Calculated properties

Formula  Space group  experimental value  Functional  Remark  Result
monoclinic K₂Fe₂O₅  C2/m, no. 12  -  r²SCAN+U  -  energy of formation -1.5 eV per atom
orthorhombic Ba₂Lu₂O₅  Cmcm, no. 63  -  HSE06  -  energy of formation -3.1 eV per atom
monoclinic ZnAl₂Te₄  Pc, no. 7  ZnAl2Te4 (phase not stated): density 4.95 g/cm³ (defect chalcopyrite structure uncertain)  r²SCAN+rVV10  -  density 4.89 g/cm³; energy above competing phases 7 meV/atom; cohesive energy 3.29 eV/atom
tetragonal CsFeO₂  I-42d, no. 122  -  PBE0  -  calculated band gap 5.6 eV
tetragonal BaSr₃Nb₂Mo₂O₁₂  P-4, no. 81  -  r²SCAN+U  -  largest atomic moment 1.60 μB; magnetisation 0.00 T; lead of parallel spins over the best other order -66 meV per magnetic atom
triclinic Li₂BeH(NH₂)₃  P1, no. 1  -  HSE06  -  volume 8 Å³ per atom
orthorhombic Ba₂AgBSe₄  Fddd, no. 70  -  HSE06  -  calculated band gap 2.8 eV
orthorhombic OsP  Pnma, no. 62  -  r²SCAN+rVV10  -  density 13.18 g/cm³; cohesive energy 6.30 eV/atom; states at Fermi level 0.15 per eV per atom
monoclinic Fe₃F₈·2H₂O  C2/m, no. 12  -  r²SCAN+U  -  calculated band gap 0.8 eV
tetragonal LiMnN  P4/nmm, no. 129  -  r2SCAN  -  calculated least direct gap 0.96 eV
WNiB  Pnma  -  PBE  -  energy of formation -0.4 eV per atom
monoclinic MnPS₃  C2/m, no. 12  ordered moment 4.43 μB (for Mn, by neutron diffraction)  r²SCAN+rVV10  -  largest atomic moment 4.33 μB; magnetisation 0.00 T; lead of parallel spins over the best other order -59 meV per magnetic atom
trigonal Cu₂MgO₂  P-3m1, no. 164  -  PBE  -  energy of formation -1.1 eV per atom
elpasolite Cs₂NaYbCl₆  -  -  r2SCAN  -  volume 30 Å³ per atom
Li2MnTeSe  R3m  -  r2SCAN  -  net moment 0.0 μB per atom
pyrite-type CoPS  -  -  r2SCAN  -  volume 13 Å³ per atom
orthorhombic MnMoTeO₆  P2₁2₁2, no. 18  -  r²SCAN+rVV10  -  net moment 0.0 μB per atom
tetragonal LiMgP  P4₂/mmc, no. 131  -  r²SCANh  -  volume 18 Å³ per atom
cubic Zr₃Ta₅V₁₆  P-43m, no. 215  -  r2SCAN  -  bulk modulus 166 GPa
monoclinic Cr₂F₅  C2/c, no. 15  -  PBE  -  calculated least direct gap 0.74 eV
orthorhombic Pd₂PtCu  Imma, no. 74  -  r2SCAN  -  volume 14 Å³ per atom
monoclinic NaBa₂CuThSe₅  Cm, no. 8  -  r²SCAN+rVV10  -  volume 28 Å³ per atom
monoclinic LiNiO₂  C2/m, no. 12  -  r2SCAN  the crystal is unstable  energy to give off O2 3.11 eV per molecule
monoclinic LiLuSi₂O₆  C2/c, no. 15  -  PBEsol, harmonic  -  lowest optical phonon at Γ (negative if imaginary) by PBEsol 67 cm⁻¹; highest phonon at Γ without the LO shift by PBEsol 1029 cm⁻¹; lowest phonon among the waves that double the cell (negative if imaginary) by PBEsol 35 cm⁻¹; most imaginary phonon (negative, or 0 if there is none) by PBEsol 0 cm⁻¹; top of the phonon spectrum by PBEsol 1118 cm⁻¹; mean phonon frequency by PBEsol 456 cm⁻¹
Ba2SrZr2O7  Cc  -  r2SCAN  -  calculated least direct gap 3.81 eV
orthorhombic LiHgVO₄  Imma, no. 74  -  r2SCAN  -  net moment 0.0 μB per atom
K2TiBr6  P21/c  -  r²SCAN+rVV10  -  net moment 0.0 μB per atom
Ni4BeGe  P4/mmm  -  r2SCAN  -  energy of formation -0.3 eV per atom
monoclinic Fe₂O₃·H₂O  P2/c, no. 13  FeHO2 (Pnma): ordered moment 3.64 μB (for Fe, 64.8 K, neutron powder diffraction); FeOOH (goethite, Pnma): saturation magnetisation 0.0025 T (weak moment from uncompensated spins at vacancies)  r²SCAN+U+rVV10  -  largest atomic moment 3.92 μB; magnetisation 0.00 T; lead of parallel spins over the best other order -244 meV per magnetic atom
Ag3SbTe3  R3c  -  r²SCAN+rVV10  -  density 6.89 g/cm³; energy above competing phases 52 meV/atom; cohesive energy 2.88 eV/atom
monoclinic Y₂BiO₃Br₃  C2/m, no. 12  -  r²SCAN+rVV10  -  energy of formation -2.6 eV per atom
orthorhombic RbVBr₃  C222₁, no. 20  RbVBr3 (P63cm): ordered moment 1.53 μB (for V, at a low temperature, by neutron scattering)  r²SCAN+rVV10  -  largest atomic moment 2.51 μB; magnetisation 0.00 T; lead of parallel spins over the best other order -69 meV per magnetic atom